We ran DFT-r2SCAN on molybdenum substituting for tantalum in double perovskite TaLuBa2O6 (sublattice concentration 1/4) and found that its calculated largest energy gap near the Fermi level is 2.460 eV.
We ran sX-LDA on a neutral V vacancy in SbVO4 (I41md) (24-atom cell) (remark: doubtful) and found that its calculated largest energy gap near the Fermi level is 2.257 eV.
We ran DFT-PBEsol on a neutral interstitial oxygen atom in Cd6Se5Te (Pmm2) (24-site supercell) and found that its calculated largest energy gap near the Fermi level is 0.311 eV and its calculated HOMO-LUMO gap is 0.311 eV.
We ran DFT-HSE06 on vanadium substituting for sulfur in CrRbS2O8 (P-3) (sublattice concentration 1/6) and found that its calculated largest energy gap near the Fermi level is 3.597 eV, its calculated HOMO-LUMO gap is 0.951 eV, its net magnetic moment of the simulation cell (spin only) is 8 μ_B and its largest atomic spin magnetic moment is 2.389 μ_B.
When bromine substituting for chlorine (2-fold site) in MnKCl3 (I4/mcm) (sublattice concentration 1/24) is calculated with DFT-HSE06, the calculated largest energy gap near the Fermi level is 5.409 eV, the calculated HOMO-LUMO gap is 5.409 eV, the net magnetic moment of the simulation cell (spin only) is 0.000 μ_B and the largest atomic spin magnetic moment is 4.593 μ_B.
We ran HSEsol on TlZnCl3 (Cc) and found that its calculated largest energy gap near the Fermi level is 5.233 eV and its calculated HOMO-LUMO gap is 5.233 eV.
We ran DFT-PBEsol on GeSi7 (Pmn2_1) and found that its calculated largest energy gap near the Fermi level is 0.397 eV and its calculated HOMO-LUMO gap is 0.397 eV.
We ran DFT-PBEsol on antimony substituting for selenium (site 1 of 5) in Cd3Mg2Se5 (Cm) (sublattice concentration 1/15) and found that its calculated largest energy gap near the Fermi level is 0.758 eV and its calculated HOMO-LUMO gap is 0.000 eV.
We ran r²SCAN+D3(BJ) on cadmium substituting for gallium (site 1 of 4) in Ga4In4SSe7 (Cm) (sublattice concentration 1/8) and found that its calculated largest energy gap near the Fermi level is 0.772 eV and its calculated HOMO-LUMO gap is 0.000 eV.
When a neutral Sb interstitial in SbSI (C2/m) (36-atom cell) is calculated with PBEsol+D3(BJ), the calculated largest energy gap near the Fermi level is 0.486 eV and the calculated HOMO-LUMO gap is 0.000 eV. As measured, undoped SbSI (paraelectric orthorhombic Pnma) has a band gap of 1.89 eV (single crystal, 300 K, optical absorption spectroscopy).
When a neutral tellurium monovacancy (site 3 of 6) in Mo3WS2Te6 (Cm) (24-site supercell) is calculated with r²SCANh, the calculated largest energy gap near the Fermi level is 0.345 eV and the calculated HOMO-LUMO gap is 0.345 eV.
When Zn7SSe6 (Imm2) is calculated with DFT-PBEsol, the calculated largest energy gap near the Fermi level is 1.289 eV and the calculated HOMO-LUMO gap is 1.289 eV.
When Zn3Cd2Te5 (Cm) is calculated with N12-SX, the calculated largest energy gap near the Fermi level is 1.791 eV and the calculated HOMO-LUMO gap is 1.791 eV. When Cd0.4Zn0.6Te (alloy, zincblende, F-43m) is measured, the optical gap is 1.7 eV (film, direct, thermally evaporated, annealed at 400 C in Ar, UV-VIS-NIR spectroscopy).
We ran DD-PBE0 on phosphorus substituting for oxygen (site 2 of 4) in Ta2ZrMgO8 (P2) (sublattice concentration 1/16) and found that its calculated largest energy gap near the Fermi level is 2.029 eV, its calculated HOMO-LUMO gap is 2.029 eV, its net magnetic moment of the simulation cell (spin only) is 1 μ_B and its largest atomic spin magnetic moment is 0.307 μ_B.
We ran DFT-HSE06 on magnesium substituting for indium (next to 1 As and 3 Sb) in AlInAsSb (P3m1) (sublattice concentration 1/8) and found that its calculated largest energy gap near the Fermi level is 0.287 eV and its calculated HOMO-LUMO gap is 0.000 eV.
We ran DFT-HSE06 on a neutral fluorine monovacancy (site 1 of 2) in PbGe2F6 (C2/m) (36-site supercell) (remark: doubtful) and found that its calculated largest energy gap near the Fermi level is 1.695 eV.
We ran DFT-HSE06 on Ge substituting for Al in AgAlSSe (I212121) (1 in 8) and found that its calculated largest energy gap near the Fermi level is 1.479 eV and its calculated HOMO-LUMO gap is 0.000 eV.
When Au2KRb3Sb2 (Pm) is calculated with B3LYP, the calculated largest energy gap near the Fermi level is 2.061 eV and the calculated HOMO-LUMO gap is 2.061 eV.
We ran DFT-HSE06 on Li3N (P6/mmm) and found that its calculated largest energy gap near the Fermi level is 2.006 eV and its calculated HOMO-LUMO gap is 2.006 eV. Measurements on it find a band gap of 2.2 eV (300 K).
When SnCa2S4 (Pbam) is calculated with evGW0@r²SCAN, the calculated largest energy gap near the Fermi level is 2.020 eV and the calculated HOMO-LUMO gap is 2.020 eV. When SnCa2S4 (orthorhombic) is measured, the band gap is 2.32 eV.
When In2Te5(I) is calculated with r²SCAN0, the calculated largest energy gap near the Fermi level is 2.123 eV and the calculated HOMO-LUMO gap is 2.123 eV.
When strontium substituting for tantalum in M-type TaYO4 (sublattice concentration 1/4) is calculated with MS-B86bl, the calculated largest energy gap near the Fermi level is 2.839 eV and the calculated HOMO-LUMO gap is 0.000 eV. Experimentally, undoped TaYO4 (C2/c) has a band gap of 5.0 eV (transmittance).
We ran DFT-r2SCAN on W2InLiO8 (C2/c) and found that its calculated largest energy gap near the Fermi level is 3.587 eV and its calculated HOMO-LUMO gap is 3.587 eV.
When silicon substituting for phosphorus in Al4PAs3 (P-4m2) (sublattice concentration 1/4) is calculated with r²SCAN+D3(BJ)-ATM, the calculated largest energy gap near the Fermi level is 1.385 eV and the calculated HOMO-LUMO gap is 0.000 eV.
When gallium substituting for indium in chalcopyrite InCuS2 (with 10% gallium) is calculated with r²SCAN+SOC, the calculated largest energy gap near the Fermi level is 0.412 eV and the calculated HOMO-LUMO gap is 0.412 eV. In experiments on undoped InCuS2 (chalcopyrite, I-42d), the band gap is 1.5 eV (298 K).
We ran WC on yttrium substituting for indium in GaIn6N7 (R-3) (sublattice concentration 1/12) and found that its calculated largest energy gap near the Fermi level is 0.318 eV and its calculated HOMO-LUMO gap is 0.318 eV.
We ran DD-r²SCANH on a neutral Ge-on-Sn antisite in Hf2SnGeO8 (Pmmm) (48-atom cell) and found that its calculated largest energy gap near the Fermi level is 4.345 eV and its calculated HOMO-LUMO gap is 4.345 eV.
When ZnO (R3m) is calculated with DFT-HSE06, the calculated largest energy gap near the Fermi level is 2.498 eV and the calculated HOMO-LUMO gap is 2.498 eV. As measured, ZnO (wurtzite, P63mc) has a band gap of 3.37 eV (bulk).
When germanium substituting for gallium in GaAgSTe (I2_12_12_1) (with 12.5% germanium) is calculated with DFT-HSE06, the calculated largest energy gap near the Fermi level is 0.845 eV and the calculated HOMO-LUMO gap is 0.000 eV.
When a neutral oxygen monovacancy (site 5 of 8) in Sn3GeO8 (Cm) (36-site supercell) is calculated with DFT-PBEsol, the calculated largest energy gap near the Fermi level is 1.335 eV and the calculated HOMO-LUMO gap is 1.335 eV.
When a neutral hydrogen monovacancy in KH (Fm-3m) (32-site supercell) is calculated with PBE0@PBE, the calculated largest energy gap near the Fermi level is 2.813 eV, the calculated HOMO-LUMO gap is 1.753 eV, the net magnetic moment of the simulation cell (spin only) is 1 μ_B and the largest atomic spin magnetic moment is 0.010 μ_B.
We ran WC on a neutral oxygen monovacancy (site 4 of 6) in InZn3ScO6 (R3m) (33-site supercell) and found that its calculated largest energy gap near the Fermi level is 0.488 eV and its calculated HOMO-LUMO gap is 0.077 eV.